DFT results

Task: estimate the HSE06 result for Ba$_2$AgAsO$_6$ (space group I4/m).
Answer: calculated direct band gap 1.785 eV

Task: estimate the HSE06 result for MgLa$_2$Y (space group P4mm) (biaxial ε$_∥$ = +1.6%, (001) plane).
Answer: lowest zone-center optical phonon frequency (negative if imaginary) 64.17 1/cm

Q: What does PBEsol give for ScSbSe3 (space group P21/m) (remark: without LO-TO splitting)?
A: The highest optical phonon frequency at Γ is 273 1/cm.

Task: estimate the vdW-DF-C09 result for ZnPb$_2$Se$_3$ (space group P$\bar{3}$m1).
Answer: elastic tensor component C$_{33}$ 91.19 GPa, elastic tensor component C$_{44}$ 35.16 GPa, VRH Poisson's ratio 0.331, v$_L$ (polycrystal) 3.426 km s⁻¹, aggregate shear-wave velocity V$_S$ 1.721 km s⁻¹ and Debye temperature from elastic constants 195.4 K

Q: What does r²SCAN give for HfIrGa$_5$ (space group P4/mmm)?
A: The crystal density is 10.13 g/cm³, the mean NN distance is 2.617 Å, the a is 4.219 Å, the unit-cell edge length c is 6.627 Å and the average nearest-neighbor distance at the 14-coordinate Hf site is 2.963 Å.

Task: estimate the PET-MAD-S 1.6 (machine-learned potential) result for HfMoTi$_2$N$_4$ (space group Pmm2).
Answer: lowest zone-center optical phonon frequency (negative if imaginary) 167.6 1/cm

Q: What does HSE06 give for ordered Mg$_{0.5}$Cd$_{0.5}$Te$_{0.5}$S$_{0.5}$ (space group Pm) (+5.4% [001]/[010] shear strain)?
A: The calculated bandgap is 1.87 eV.

Q: What does B1WC give for Al$_2$B$_3$N$_5$ (space group Imm2) ((001) plane strained biaxially by +2%, remaining dimensions unchanged)?
A: The calculated bandgap is 4.36 eV.

Q: What does MACE-MPA-0 (machine-learned potential) give for Ba$_3$Au$_2$Cd$_2$As$_4$ (space group P$\bar{3}$m1)?
A: The mean atomic volume is 28.2 Å³/atom.

Q: What does r²SCAN+D3(BJ)-ATM give for K$_3$Ta$_2$NbO$_9$ (space group P$\bar{3}$m1) (remark: doubtful)?
A: The hole effective mass (harmonic mean over directions) is 1.470 m0.

Task: estimate the r²SCAN+D3(BJ) result for Ca$_2$Zn$_3$SSe$_4$ (space group R3m) (remark: doubtful: it includes the strain energy of another functional's geometry).
Answer: ΔE$_f$ -1.24 eV/atom

Q: What does r²SCAN+D3(BJ) give for Cs$_2$NaIrCl$_6$ (space group Fm$\bar{3}$m) (+1.6% strain applied along the [110] axis)?
A: The calculated direct band gap is 1.932 eV.

Q: What does r²SCAN give for Sc$_3$Se$_2$P$_2$ (space group C2/m) (remark: without LO-TO splitting)?
A: The highest optical phonon frequency at Γ is 320 1/cm.

Q: What does MACE-MPA-0 (machine-learned potential) give for K$_4$NaAg$_3$O$_4$ (space group I$\bar{4}$2m) (remark: doubtful: the cell and its end members may not have kept one structure)?
A: The energy of mixing ΔE$_{mix}$ (reference states: KNaO and KAgO, both in space group P4/nmm) is -1.982 meV atom⁻¹.

Task: estimate the r²SCAN result for ordered In$_{2.5}$Ga$_{0.5}$AsBi$_2$ (space group C2).
Answer: crystal density 6.681 g/cm³, mean NN distance 2.692 Å, a 14.49 Å, lattice constant b 6.460 Å, unit-cell edge length c 9.117 Å and conventional unit-cell parameter β 108.3 deg

Task: estimate the PET-OMat-S (machine-learned potential) result for Ga$_2$InSb$_2$ (space group P$\bar{3}$m1) (remark: without LO-TO splitting).
Answer: highest optical phonon frequency at Γ 152 1/cm

Q: What does GAM give for InAl$_2$N$_3$ (space group Imm2) ((010) plane strained biaxially by +1%, remaining dimensions unchanged)?
A: The strain-induced change in total energy is 2.613 meV atom⁻¹ and the ⟨σ$_∥$⟩ (tension positive) is 3.666 GPa.

Task: estimate the B3LYP result for AsNbO$_4$ (space group Cmc2$_1$).
Answer: calculated bandgap 3.73 eV

Task: estimate the rVV10 result for vanadium diselenide (space group R3m) (under 1 GPa) (remark: without LO-TO splitting).
Answer: highest optical phonon frequency at Γ 318 1/cm

Task: estimate the HISS result for galena (PbS) (space group Fm-3m).
Answer: mean atomic volume 26.3 Å³/atom
When PbS (Fm-3m) is measured, the volume is 25.86 Å³/atom (120 K, diffraction).

Task: estimate the BEEF-vdW result for RuNiGaAl (space group Pmmm) (remark: without LO-TO splitting).
Answer: highest optical phonon frequency at Γ 354 1/cm

Task: estimate the HSEsol result for PdNi$_2$Ga (space group P4/mmm) (biaxial ε$_∥$ = +1.6%, (110) plane).
Answer: mean density of states in a window of roughly ±0.2 eV centred on E$_F$ 0.243 states/eV per atom, spin polarization near E$_F$ -0.18 %, largest local magnetic moment (spin contribution) 0.752 μ_B, strain-induced change in total energy 6.150 meV atom⁻¹ and ⟨σ$_∥$⟩ (tension positive) 5.154 GPa

Task: estimate the PBEsol result for TaTi$_4$CN$_4$ (space group P3m1).
Answer: ΔE$_f$ -1.25 eV/atom

Q: What does MACE-MPA-0 (machine-learned potential) give for BaPdBiO$_6$ (space group P312)?
A: The elastic tensor component C$_{44}$ is 21.24 GPa, the VRH Poisson's ratio is 0.344, the v$_L$ (polycrystal) is 4.268 km s⁻¹, the aggregate shear-wave velocity V$_S$ is 2.080 km s⁻¹ and the Debye temperature from elastic constants is 270.2 K.